Calculated properties

[GGA-PBEsol] barium silver bismuth arsenide Ba2Ag4BiAs3 [P-4m2], point defect V_Ag× (site 1 of 3), 30-atom cell: DOS within ~0.4 eV of E_F = 0.341 states/eV per atom
[GW (G0W0 from HSE06)] RbH3O2 [Cmc21], Cs substituting for Rb, 1 in 6: calculated width of the largest electronic gap close to E_F = 7.377 eV, calculated HOMO-LUMO energy gap ΔE_HL = 7.377 eV
[BEEF-vdW] Hf4Zr4CN [C2/m]: DOS within ~0.4 eV of E_F = 0.869 states/eV per atom, energy of mixing ΔE_mix (reference states: Hf2Zr2N and Hf2Zr2C, both in space group P-3m1) = -10.18 meV/atom
[r2SCAN meta-GGA] Ca4SiGeO8 [Cmmm]: energy of mixing ΔE_mix (reference states: Ca2SiO4 and Ca2GeO4, both in space group I4/mmm) = 0.456 meV/atom
[r2SCAN meta-GGA] Ta2GaC MAX phase [P6_3/mmc], point defect Li_Ta, 1 in 16: DOS within ~0.4 eV of E_F = 0.304 states/eV per atom
[GGA-PBEsol] ZrTiAs2Te2 [Imm2], (100) surface, 3.6 Å film: electron affinity χ = 4.42 eV
[r2SCAN meta-GGA] Be2Nd2SiO7 [P-42_1m]: total magnetic moment per atom = 0.50 μB/atom [experiment: saturation moment per atom = 0.2033 μB (2 K, field-saturated magnetisation at 12 T)]
[r2SCAN meta-GGA] hafnium vanadium oxide HfVO4, thin (001)-oriented layer, about 10 Å thick ({110} on the underlying tetragonal axes): WF = 7.47 eV
[PBEsol+SOC] bismuth oxyselenide (Bi2O2Se) [I4/mmm], point defect Gd_Bi, 1 in 10: calculated width of the largest electronic gap close to E_F = 0.704 eV, calculated HOMO-LUMO energy gap ΔE_HL = 0.704 eV
[GGA-PBEsol] scandium telluride ScTe4, thin (100)-oriented layer, about 13 Å thick, with S for the outermost Te: WF = 5.43 eV
[HISS] AuIn8 [I4/mmm], (100) surface, 19.6 Å film (remark: doubtful: it includes the strain energy of another functional's geometry): surface energy = 0.40 J/m^2
[r²SCAN+rVV10] TaNbW2Se8 [P3m1], neutral Se vacancy (site 1 of 8), 36-atom cell: DOS within ~0.4 eV of E_F = 0.292 states/eV per atom
[rMS-RPBEl] magnesium silver indium sulfide Mg2AgInS4 [I-42m]: formation energy per atom = -0.88 eV atom⁻¹
[r2SCAN meta-GGA] Ta4PtNi intermetallic [P4/mcc], (101) face, 3.9 Å film: surface energy = 2.74 J/m^2
[PET-OMat-S (machine-learned potential)] hafnium zirconium titanium nitride HfZr3TiN5 [I4mm]: stiffness matrix element C44 = 105.9 GPa, Poisson's ratio (Hill) = 0.267
[GGA-PBEsol] TiNbV intermetallic [P4/nmm], (110) face, 4.5 Å film: DOS within ~0.2 eV of E_F = 1.506 states/eV per atom
[r2SCAN meta-GGA] PdTeO3 [P21/m], sheet, 2 layers: VBM depth below vacuum = 4.67 eV
[PET-OMat-S (machine-learned potential)] Ag4Al3 intermetallic [I4/mmm], (001) face, 13.9 Å film: surface energy = 1.14 J/m^2
[GGA-PBEsol] hafnium disulphide (HfS2) [Fd-3m]: Poisson's ratio (Hill) = 0.222, longitudinal acoustic velocity (polycrystalline average) = 3.789 km/s, v_t (polycrystal) = 2.266 km/s, θ_D from the mean sound velocity = 265.6 K
[HISS+SOC] Hf2CN4 [P-3m1], (10-11) surface, 14.2 Å film (remark: doubtful: it includes the strain energy of another functional's geometry): surface energy = 1.06 J/m^2
[r2SCAN meta-GGA] Pb2MgGeSe2S2 [C2]: mean atomic volume = 24.3 A^3/atom
[vdW-DF2] SrBa2NSb [P4/mmm]: G_VRH = 27.25 GPa, aggregate Young's modulus Y (VRH) = 65.84 GPa, stiffness matrix element C11 = 73.31 GPa, stiffness matrix element C12 = 15.98 GPa, stiffness matrix element C13 = 20.57 GPa, stiffness matrix element C33 = 77.71 GPa
[SevenNet-l3i5 (machine-learned potential)] Mg5Pd4Sn intermetallic [P4/mmm]: lowest q = 0 optical phonon frequency ν_opt (minus sign if imaginary) = 35.49 cm^-1
[HSE06 hybrid DFT] barium zincate (BaZnO2) [Pna2_1], (100) face, 12.6 Å film: VBM depth below vacuum = 3.66 eV